Simulation summary

| compound | symmetry | experiment | theory | mean atomic volume [Å^3/atom] |
|---|---|---|---|---|
| cuprite-type silver oxide | - | volume = 17.50 Å³/atom (diffraction) | DFT-PBEsol | 17 |
| AgAl | #198 | AgAl (R-3m): volume = 17.18 Å³/atom (diffraction) | DFT-PBEsol | 16 |